Calculated properties

* La2NiMnO6 in P6_3/mmc: r²SCAN+rVV10 magnetic moment per atom 0.50 μ_B/atom; vs experiment: La2NiMnO6 (P21/c): saturation moment per atom = 0.42 μB (polycrystal, magnetization at 5 K)
* Hf2WO7 in C2221: PBE magnetic moment per atom 0.00 μ_B/atom
* layered perovskite Sr2MoO4 in I4/mmm: r2SCAN magnetic moment per atom 0.00 μ_B/atom
* BaPt2Cu3 in P6/mmm: r2SCAN magnetic moment per atom 0.00 μ_B/atom
* Fe3Cr5O12 in R3: r2SCAN magnetic moment per atom 0.10 μ_B/atom
* Rb2SiF6 in Fm-3m: r2SCAN magnetic moment per atom 0.00 μ_B/atom
* BaCu4S3 in P4/mmm: r2SCAN magnetic moment per atom 0.00 μ_B/atom
* Ho3Pd4Ge4 in Immm: PBE (remark: 4f moments left out) magnetic moment per atom 0.00 μ_B/atom
* SnH4 in C2/c: rev-vdW-DF2 magnetic moment per atom 0.00 μ_B/atom
* K2ZrSiO5 in Pnma: r2SCAN magnetic moment per atom 0.00 μ_B/atom
* half-Heusler TaRuSb: rev-vdW-DF2 magnetic moment per atom 0.00 μ_B/atom
* PbMn2ZrO6 in Pmc2_1: r²SCAN+rVV10 magnetic moment per atom 0.80 μ_B/atom
* Lu3CoAl3Si2 in P-62m: PBE magnetic moment per atom 0.00 μ_B/atom
* Ca2MnAlAsO3 in P4/nmm: r2SCAN magnetic moment per atom 0.00 μ_B/atom
* KAuO2 in I4_1/a: r2SCAN magnetic moment per atom 0.00 μ_B/atom
* SrCaFe2O5 in Cc: r²SCAN+U magnetic moment per atom 0.00 μ_B/atom
* Pt3Br2Cl4 in Immm: rev-vdW-DF2 magnetic moment per atom 0.00 μ_B/atom
* CsSnAsSe3 in R3m: r²SCAN+rVV10 magnetic moment per atom 0.00 μ_B/atom
* AgHgSI in P212121: r²SCAN+rVV10 magnetic moment per atom 0.00 μ_B/atom
* Au4P2S6 in P-1: rev-vdW-DF2 magnetic moment per atom 0.00 μ_B/atom
* Ti2TaO6 in P4_2/mnm: r2SCAN magnetic moment per atom 0.11 μ_B/atom
* PbCd4HfO8 in P2/m: r2SCAN magnetic moment per atom 0.00 μ_B/atom
* NiTa2O6 in P21/c: r²SCAN+U (remark: the magnetic order is undecided) magnetic moment per atom 0.22 μ_B/atom
* NaY2FeO6 in P21/c: PBE magnetic moment per atom 0.00 μ_B/atom